Simulation summary

crystal & symmetry & method & bulk modulus [GPa] & observed \\
\hline
Sb2O3 & Pccn & r2SCAN meta-GGA & 24 & bulk modulus 40 GPa (orthorhombic beta (valentinite), powder, 300 K, synchrotron XRD in diamond anvil cell) \\
RuCu3Zn4 & P4/mmm, #123 & r2SCAN meta-GGA & 150 & - \\
Mo4CrSi3 & I4/mcm, #140 & r2SCAN meta-GGA & 232 & - \\
SrLaAgSi3 & Fmmm, #69 & r2SCAN meta-GGA & 74 & - \\
Y6IrBi2 & P-62m, #189 & r²SCAN+rVV10 & 67 & - \\
Sc5In2Al & I4/mmm, #139 & r2SCAN meta-GGA & 69 & - \\
NdMn2Si2 & I4/mmm & r2SCAN meta-GGA & 92 & - \\
TaNi2Ir & Amm2, #38 & r2SCAN meta-GGA & 276 & - \\
Nd2O2Se & P-3m1 & r2SCAN meta-GGA & 108 & - \\
Sc2Se3 & R-3c, #167 & r2SCAN meta-GGA & 72 & - \\
TiNiPdAl & F-43m & r2SCAN meta-GGA & 174 & - \\
3R-AgFeO2 & - & r²SCAN+U & 149 & - \\
Ba2InAlTe5 & Cmc21 & r²SCAN+rVV10 & 33 & - \\
Ag4InP10 & R3m, #160 & r2SCAN meta-GGA & 68 & - \\
AgS2O6F2 & P-1, #2 & r²SCAN+rVV10 & 20 & - \\
YZrAs2 & R-3m, #166 & r2SCAN meta-GGA & 103 & - \\